According to revPBE+D3, AgAuTe$_{4}$ (P2/c, #13) (remark: without LO-TO splitting) has a highest phonon wavenumber at q = 0 (without LO–TO splitting) of 172 cm-1. As measured, it has a highest zone-centre phonon of 158 cm⁻¹ (300 K, polarized Raman). According to MS2, Be (P63/mmc) (remark: without LO-TO splitting) has a highest phonon wavenumber at q = 0 (without LO–TO splitting) of 690 cm-1. At the r²SCAN+D3 level, tetragonal yttrium phosphate (remark: without LO-TO splitting) shows a highest phonon wavenumber at q = 0 (without LO–TO splitting) of 1064 cm-1. Measurements on YPO4 (I41/amd) find a highest zone-centre phonon of 1056 cm⁻¹ (295 K, micro-Raman). According to PBEsol, harmonic, on the crystal relaxed again in that, HgCl (I4/mmm) (remark: without LO-TO splitting) has a highest phonon wavenumber at q = 0 (without LO–TO splitting) of 270 cm-1. Experimentally, it has a highest zone-centre phonon of 279 cm⁻¹ (Raman and infrared spectroscopy). At the vdW-DF2 level, vacancy-ordered double perovskite cesium tin(IV) iodide (remark: without LO-TO splitting) shows a highest phonon wavenumber at q = 0 (without LO–TO splitting) of 126 cm-1. According to PET-OMat, harmonic, on a structure that the potential relaxed and DFT didn't, strontium hexaferrite (SrFe$_{12}$O$_{19}$) (remark: without LO-TO splitting) has a highest phonon wavenumber at q = 0 (without LO–TO splitting) of 707 cm-1. In experiments on SrFe12O19 (hexagonal M-type hexaferrite, P63/mmc), the highest zone-centre phonon is 734 cm⁻¹ (film, 300 K, Raman). At the vdW-DF-cx level, rock-salt lead telluride (remark: without LO-TO splitting) shows a highest phonon wavenumber at q = 0 (without LO–TO splitting) of 46 cm-1. Experiment gives it a highest zone-centre phonon of 25.81 cm⁻¹ (rocksalt, single crystal, 100 K, inelastic neutron scattering). According to DFT (PBE), ε-iron monosilicide (P2$_{1}$3, #198) (remark: without LO-TO splitting) has a highest phonon wavenumber at q = 0 (without LO–TO splitting) of 463 cm-1. In experiments on FeSi (P213), the highest zone-centre phonon is 466 cm⁻¹ (cubic, single crystal, 20 K, infrared reflectivity with Kramers-Kronig analysis). At the PBE0 level, ZnTe (F-43m) (remark: without LO-TO splitting) shows a highest phonon wavenumber at q = 0 (without LO–TO splitting) of 175 cm-1. As measured, it has a highest zone-centre phonon of 176.8 cm⁻¹ (inelastic neutron scattering at room temperature). According to LAK, rock-salt lanthanum monosulfide (remark: without LO-TO splitting) has a highest phonon wavenumber at q = 0 (without LO–TO splitting) of 242 cm-1. According to rVV10, KNb$_{3}$O$_{8}$ (potassium triniobate) (Cmcm, #63) (remark: without LO-TO splitting) has a highest phonon wavenumber at q = 0 (without LO–TO splitting) of 949 cm-1. At the revPBE+D3 level, MgAl2O4 spinel (Fd-3m) (remark: without LO-TO splitting) shows a highest phonon wavenumber at q = 0 (without LO–TO splitting) of 758 cm-1. Experiment gives it a highest zone-centre phonon of 768 cm⁻¹ (cubic spinel, single crystal, confocal Raman).